- FeCo2Ga [Fm-3m]: DFT-PBEsol volume per atom 11.2 Å^3/atom [measured: volume 11.80 Å³/atom (diffraction)]
- orthorhombic BaIr2Sn2 intermetallic [Fddd]: DFT (r2SCAN) volume per atom 25.4 Å^3/atom
- tetragonal Sr2Ti2As2OF2 [I4/mmm]: DFT-PBEsol volume per atom 17.2 Å^3/atom
- LaGa2Si2 [P-3m1]: PET-OMAD-S (machine-learned potential) volume per atom 21.0 Å^3/atom
- monoclinic Cd4HgTeSSe3 [Pm]: PET-OMAD-S+D3(BJ) (machine-learned potential) volume per atom 27.7 Å^3/atom
- Tl2PdHgCl6 [C2/m]: DFT-PBEsol volume per atom 27.7 Å^3/atom
- YGeS [P4/nmm]: PET-OMat-S (machine-learned potential) volume per atom 21.1 Å^3/atom
- Cs2MgBr2Cl2 [I4/mmm]: DFT (r2SCAN) volume per atom 33.7 Å^3/atom